With rev-vdW-DF2, we obtain for a sheet of monoclinic ordered GeSe0.5Te0.5 [#11] (2-layer stack) an avg. NN distance r_NN of 2.687 angstrom and a vertical distance between the top and bottom atoms of 20.55 angstrom. Calculations on monoclinic ordered Mg0.5Zn0.5O [#8] with DFT (LDA) yield a calculated lowest direct bandgap of 2.004 eV. Measurements on Mg0.5Zn0.5O (alloy, P63mc) find a band gap of 4.5 eV (film). With DFT-PBEsol, we obtain for Lu(Ca) in trigonal Ag1 Ca1 Ga1 Sb2 [#156] (1-in-6 replacement) a substitution energy E_sub of 0.16 eV. Calculations on a sheet of SnCuO2 [P4mm] (1 layer) with LDA+U (remark: doubtful) yield a WF of 5.61 eV. With DFT-PBE, we obtain for the (11-20) facet of hexagonal Fe1 Ni2 Pt1 [#187] (5.3-Å-thick slab) a net magnetic moment μ of 1.15 μ_B/atom. With PW91, we obtain for the (11-20) facet of hexagonal ordered Ta0.5Nb0.5C [#187] (9.3-Å-thick slab) a density of states within about 0.2 eV of the Fermi energy of 0.659 states/eV per atom. With DFT-r2SCAN, we obtain for Ta(Hf) in hexagonal Hf1 Ni3 [#194] (1-in-6 replacement) a density of states within about 0.4 eV of the Fermi energy of 0.359 states/eV per atom. Calculations on the (11-20) facet of 2H-ZnSe (4.0-Å-thick slab) with DFT-r2SCAN yield a surface energy of 0.32 J/m^2. As measured, ZnSe (F-43m) has a surface energy of 0.6 J/m² ((110) face, fracture energy, fracture experiments). With rev-vdW-DF2, we obtain for monoclinic Pd1 S6 Ta2 [#12] a density of states within about 0.2 eV of the Fermi energy of 0.136 states/eV per atom. Calculations on the (1 1 0) facet of C1b MnPtSb (6.6-Å-thick slab) with PET-OMat-S (machine-learned potential) yield a surface energy of 0.99 J/m^2. With DFT-PBE, we obtain for the (0 0 1) facet of tetragonal Cu2 Ni1 [#139] (21.1-Å-thick slab) a WF of 4.65 eV. With PBE+D3(BJ), we obtain for a sheet of 2H-WSSe [P63mc] (1 layer) (remark: doubtful) an E_vac − E_VBM of 5.73 eV. With HSE06@PBE, we obtain for a sheet of GaSe [C2/m] (2 layers) a calculated lowest direct bandgap of 2.574 eV. Experiment gives bulk GaSe (phase not stated) a smallest direct gap of 2.02 eV (single crystal, 298 K). Calculations on the (1 1 0) facet of cubic Co1 Fe1 [#221] (8.0-Å-thick slab) with DFT (LDA) yield a density of states within about 0.2 eV of the Fermi energy of 0.750 states/eV per atom, a spin polarisation near the Fermi level of -53.53 % and a maximum local spin moment of 2.809 μB. With MACE-MPA-0 (machine-learned potential), we obtain for tetragonal ordered Si1.5Ge0.5C [#119] a bulk modulus B of 144 GPa. Calculations on rhombohedral Al2 Ga1 La1 O6 [#146] with MACE-MPA-0 (machine-learned potential) yield an enthalpy of formation of -2.87 eV/atom. Calculations on a sheet of monoclinic Pt1 S2 Se2 Zr1 [#6] (2-layer stack) with r2SCAN+D3(BJ) yield a cleavage energy of 0.41 J/m^2. Calculations on neutral V(P) (site 1 of 6) in trigonal ordered In0.5Ga0.5P [#156] (supercell size: 36 atoms) with DFT-PBE yield an average displacement of first-nearest-neighbor atoms away from the defect site of -0.256 angstrom and a maximum host-atom displacement of 0.385 angstrom. Calculations on the (010) surface of LaLuY2O6 [Cm] (3.6 Å film) with DFT-r2SCAN yield an avg. NN distance r_NN of 2.142 angstrom, a distance between the top and bottom atomic planes of the slab of 3.393 angstrom and a closest atom–atom distance of 2.052 angstrom. With DFT-PBE, we obtain for neutral V(O) (5-fold site) in monoclinic ordered Rb0.5Na0.5HO [#6] ((001) biaxial strain ε = +1% (indexed on the ordered crystal's axes), 36 atoms per cell, elemental reference states) a ΔE_f of 3.57 eV. Calculations on orthorhombic Nb1 Si4 Ti1 [#38] with PET-OMat-S (machine-learned potential) yield a softest optical mode frequency at q = 0 (negative if unstable) of 147.4 1/cm. Calculations on monoclinic Ag2 Cu1 Sn1 [#11] with DFT-PBEsol yield an enthalpy of formation of 0.00 eV/atom. Calculations on tetragonal Ag1 Au1 Co1 Ga1 [#99] with PET-OMat-S (machine-learned potential) yield a G_H of 28.22 GPa, a modulus of elasticity (Hill average) of 78.16 GPa, an elastic stiffness constant C11 of 137.1 GPa, an elastic stiffness constant C12 of 93.21 GPa, an elastic stiffness constant C13 of 107.7 GPa and an elastic stiffness constant C33 of 127.7 GPa. With DFT-PBE, we obtain for tetragonal Al3 Au1 La1 [#107] a density of states within about 0.4 eV of the Fermi energy of 0.294 states/eV per atom.